Computed values

Task: estimate the mTASK result for CaPdO3 [#148].
Answer: m_e* 5.12 m_0

Q: What does hybrid DFT (HSE06) give for Ag2ZnGeTe4 [#82] (+1.2% shear strain between [100] and [001])?
A: The calculated band gap E_g is 0.9 eV.

Task: estimate the vdW-DF result for LuScTiCo3 [#12].
Answer: calculated band gap E_g 0.0 eV

Q: What does DFT-PBEsol give for chalcopyrite silver thiogallate [#122]?
A: The formation enthalpy is -0.5 eV per atom.
When it is measured, the formation enthalpy is -302.8 kJ/mol, or -0.7846 eV/atom (298 K, EMF).

Task: estimate the MACE-MPA-0 (machine-learned potential) result for BaAg2GaS4 [#121].
Answer: bulk modulus B 48 GPa

Q: What does hybrid DFT (HSE06) give for strontia [#194] (started as wurtzite) (remark: doubtful: it includes the strain energy of another functional's geometry)?
A: The formation enthalpy is -2.7 eV per atom.
Experiment gives SrO (Fm-3m) a formation enthalpy of -3.068 eV/atom (298 K, Kubaschewski thermochemical tables).

Task: estimate the r²SCAN+D4 result for CsKCd2Cl4Br2 [I4/mmm].
Answer: directionally averaged hole effective mass (harmonic mean) 0.550 m_0

Task: estimate the hybrid DFT (HSE06) result for Ba2H3Br [#164] (+3% shear strain between [11-20] and [1-100]).
Answer: calculated band gap E_g 3.1 eV